First-principles data

- TaGe [F-43m]: DFT-PBEsol density of electronic states g(E) within roughly 0.2 eV on either side of the Fermi level 0.841 states/eV per atom, ⟨v_F⟩ 3.758 10⁵ m/s
- ZrW₂S₆ [P3m1, no. 156]: DFT (LDA) (remark: doubtful: it includes the strain energy of another functional's geometry) ΔH_f -1.11 eV atom⁻¹
- wurtzite magnesium telluride, +0.75% biaxial strain parallel to (0001): DFT-PBE V/N 34.8 Å³ per atom; vs experiment: unstrained MgTe (P63mc): volume 32.42 Å³/atom (diffraction)
- YGa2N3 [C2/c]: DFT-r2SCAN V/N 11.4 Å³ per atom
- TiTaCoAl [Pmmm]: DFT-PBEsol (remark: doubtful: it includes the strain energy of another functional's geometry) ΔH_f -0.23 eV atom⁻¹
- Cd₃SSeTe [Imm2, no. 44], +2% biaxial strain parallel to (001): Stillinger-Weber (force field) V/N 29.3 Å³ per atom
- In2AlN3 [P3m1]: DFT-PBE Debye characteristic temperature from elastic data 452.6 K
- Pd₆FeMn [Fm-3m, no. 225]: SevenNet-l3i5 (machine-learned potential) B_0 170 GPa